CdMnS2 [Cm] (-1% biaxial strain in the (100) plane) was studied in HSE, where its net magnetic moment μ equals 0.00 μ_B/atom.
CrMn2GeS6 [R3] (uniaxial [0001] strain of +1.5%) was studied in HISS, where its net magnetic moment μ equals 1.05 μ_B/atom.
SnCo2Fe [P4/mmm] (-1.6% (001) biaxial strain) was studied in optPBE-vdW, where its net magnetic moment μ equals 1.29 μ_B/atom. When SnCo2Fe (Fm-3m) is measured, the saturation moment per atom is 1.295 μB (film, 5 K, magnetometry).
Within GGA-PBEsol, Mn4Co5 [I4/mmm] is found to have a net magnetic moment μ of 1.89 μ_B/atom.
Ta2VFe3 [P63/mmc] was studied in MS-PBEl (remark: doubtful), where its net magnetic moment μ equals 0.70 μ_B/atom.
Within M06-2X, Mn2Mg2S3Se [Cm] (uniaxial [001] strain of +2%) is found to have a net magnetic moment μ of 0.00 μ_B/atom.
Within r²SCAN, AlCu2Co2Ir [Imm2] is found to have a net magnetic moment μ of 0.70 μ_B/atom.
Within SOGGA, PdCoIr2Si2 [P3m1] (-3% (0001) biaxial strain) is found to have a net magnetic moment μ of 0.12 μ_B/atom.
Within r²SCAN, HfVCr2N2 [Amm2] (on the lattice of HfVMo2N2) (remark: doubtful) is found to have a net magnetic moment μ of 0.64 μ_B/atom.
Au3FeF7 [Cmmm] was studied in HSE, where its net magnetic moment μ equals 0.36 μ_B/atom.
Fe2P2N3Br3 [P1] was studied in GGA-PBEsol, where its net magnetic moment μ equals 0.00 μ_B/atom.
VZrS3Se [Pm] was studied in DFT-LDA, where its net magnetic moment μ equals 0.16 μ_B/atom.